{"compound": "rhombohedral ZnHgTe2", "space_group": "R3m, no. 160", "method": "Stillinger-Weber (force field)", "V/N [Å3/atom]": 30.9}
{"compound": "LiAsSe2", "space_group": "C2/m", "method": "GGA-PBEsol", "calculated largest E_g near the Fermi energy [eV]": 0.217, "calculated energy gap between occupied and unoccupied states [eV]": 0.217, "lab value": "LiAsSe2 (Cc): optical gap = 1.06 eV (at an unstated temperature)"}
{"compound": "monoclinic KCrSb2S7", "space_group": "C2, no. 5", "method": "PBEsol0", "calculated band gap E_g [eV]": 2.56}
{"compound": "rock-salt RbCl(001) surface", "space_group": "Fm-3m, no. 225", "system": "t_film = 16.3 Å", "method": "HSE06@PBE", "electron affinity χ [eV]": 0.97, "lab value": "RbCl (Fm-3m): electron affinity = 0.5 eV (film, photoelectric yield with synchrotron radiation)"}
{"compound": "trigonal GaAlNP(11-20) surface", "space_group": "P3m1, no. 156", "system": "t_film = 3.5 Å", "method": "GGA-PBEsol", "calculated band gap E_g [eV]": 2.49}
{"compound": "cubic TiPtSi(110) surface", "space_group": "F-43m, no. 216", "system": "t_film = 4.2 Å", "method": "GGA-PBE", "γ_surf [J/m2]": 1.96}
{"compound": "ramsdellite MnO2", "space_group": "Pnma", "system": "(100) surface, 18.1 Å film", "method": "PBE+U", "remark": "not the ground state", "net magnetic moment μ [μB/atom]": 1.00}
{"compound": "tetragonal CuAsN2(110) surface", "space_group": "I-42d, no. 122", "system": "t_film = 6.4 Å", "method": "SCAN", "calculated band gap E_g [eV]": 0.00}
{"compound": "monoclinic Ti6C5N(010) surface", "space_group": "C2/m, no. 12", "system": "t_film = 9.0 Å", "method": "LDA", "average DOS within approximately ±0.2 eV of the Fermi level [states/eV per atom]": 0.470}
{"compound": "CrSBr", "space_group": "Pmmn", "system": "neutral S vacancy, 36-atom cell", "method": "rVV10", "total spin magnetic moment of the cell [Bohr magnetons]": 38, "largest atomic spin magnetic moment [Bohr magnetons]": 2.976}
{"compound": "trigonal GaAl3N4(11-20) surface", "space_group": "P3m1, no. 156", "system": "t_film = 4.7 Å", "method": "GGA-PBEsol", "γ_surf [J/m2]": 2.36}
{"compound": "In2ScAlO6", "space_group": "R3", "method": "GGA-PBEsol", "E_f [eV/atom]": -2.47}